We ran SevenNet-l3i5 (machine-learned potential) on ScAlO3 (C2/m, #12) and found that its volume is 11 Å³/atom. Measurements on ScAlO3 (Pnma) find a volume of 9.30 Å³/atom (283 K, diffraction).
When Si2SeS3 (C2, #5) is calculated with PET-OMat-S (machine-learned potential), the volume is 24 Å³/atom.
When YSc2Al2N5 (Immm) is calculated with DFT (PBE), the volume is 11 Å³/atom.
When GaP is calculated with GFN1-xTB (tight binding), the volume is 23 Å³/atom. When it is measured, the volume is 20.24 Å³/atom (diffraction).
We ran PBE+D3(BJ) on BiSbS3 (Cm, #8) and found that its volume is 25 Å³/atom.
When CaMg2Sb2 (P-3m1, #164) is calculated with PET-OMAD-S (machine-learned potential), the volume is 28 Å³/atom. In the lab, it shows a volume of 28.51 Å³/atom (diffraction).
We ran PET-OMat-S (machine-learned potential) on Zn2SiGeP4 (I-4, #82) and found that its volume is 20 Å³/atom.
We ran DFT (PBEsol) on sphalerite (ZnS) and found that its volume is 19 Å³/atom. In experiments on it, the volume is 20.51 Å³/atom (diffraction).
We ran revPBE+D3(BJ) on GeO2 (I41/amd, #141) and found that its volume is 11 Å³/atom. When GeO2 (P42/mnm) is measured, the volume is 9.23 Å³/atom (diffraction).
We ran PET-MAD-S 1.6 (machine-learned potential) on TaW2 (P-3m1, #164) and found that its volume is 17 Å³/atom.
When Zn3CdO4 (P-43m, #215) is calculated with revPBE, the volume is 14 Å³/atom.
We ran DFT (PBEsol) on Si2SnGe (P-4m2) and found that its volume is 24 Å³/atom.
We ran PET-OMAD-S (machine-learned potential) on Ga3Al2P5 (Cm, #8) and found that its volume is 20 Å³/atom.
We ran SevenNet-0 (machine-learned potential) on YFePt4 (P-6m2) and found that its volume is 18 Å³/atom.
When TaMoAs4 (P1, #1) is calculated with PET-OMAD-S (machine-learned potential), the volume is 17 Å³/atom.
We ran DFT (PBEsol) on In2AlGaSb4 (I-4, #82) and found that its volume is 32 Å³/atom.